optB88-vdW predicts that ScInAl₂N₄ (space group C2/m) (under 4 GPa pressure) has a calculated minimum direct energy gap of 2.113 eV.

DD-RSH-CAM+SOC predicts that scheelite-type LuVO₄ (space group I4₁/a) (shear strain of +1.5% between the [100] and [001] directions) has a calculated minimum direct energy gap of 5.533 eV. Measurements on unstrained LuVO4 (I41/amd) find a band gap of 3.87 eV (luminescence excitation spectra).

HSE gives Zn₂GeSiAs₄ (space group I4̄) a calculated minimum direct energy gap of 1.540 eV.

HSE gives AgCd₂InSe₄ (space group I4̄2m) a calculated minimum direct energy gap of 1.179 eV and a hole conductivity effective mass (directional harmonic mean) of 0.272 m0.

LDA+U gives BaSrZn₂O₂S₂ (space group P3m1) a calculated minimum direct energy gap of 2.500 eV.

MGGAC predicts that AlRhF₆ (space group R3̄) (+3% uniaxial deformation along [11̄00]) has a calculated minimum direct energy gap of 3.076 eV.

SCAN gives BaAs₂P (space group C2/m) a calculated minimum direct energy gap of 1.187 eV.

HSE predicts that RbHgInF₆ (space group P312) has a calculated minimum direct energy gap of 5.024 eV.